DFT results

[MS0] hcp Ar: calculated minimum direct energy gap = 9.456 eV; vs experiment: Ar (solid, Fm-3m): band gap 14.3 eV (solid, not at room temperature)
[MACE-MPA-0 (machine-learned potential)] epsilon-Ag3Sn: heat of formation = 0.0 eV/atom; vs experiment: formation enthalpy -16.7 kJ/mol (ε, 298 K, nominal composition Ag0.744Sn0.256, tin solution calorimetry)
[BLYP] Al1 Sb1 Si1 [P-3m1]: mean atomic volume = 29 Å3/atom
[GW (G₀W₀@PBE)] Ge2 S1 Se1 [Pmn21], +1.6% biaxial strain parallel to (010): calculated band gap E_g = 1.5 eV; vs experiment: unstrained Ge2 S1 Se1 (alloy, Pnma): band gap 1.38 eV (polarised absorption and photoreflectance)
[LAK] Ni2 Se3 [R-3], -1% biaxial strain parallel to (0001): density of electronic states g(E) within roughly 0.2 eV on either side of the Fermi level = 0.584 states/eV per atom
[r2SCAN meta-GGA] F1 S1 Sm1 [P4/nmm]: net spin moment = 1.7 μB/atom
[r2SCAN+D3(BJ)] Al2B4N3As3 [Amm2]: cell parameter a = 6.663 Å, lattice parameter b = 3.158 Å, cell length c = 16.49 Å, density ρ = 3.484 g/cm^3, average nearest-neighbor distance = 1.697 Å
[DFT-LDA] Kr [Fm-3m], P = 6 GPa: calculated band gap E_g = 7.3 eV; vs experiment: Kr (solid) at ambient pressure: band gap 11.6 eV (ionization to conduction band bottom)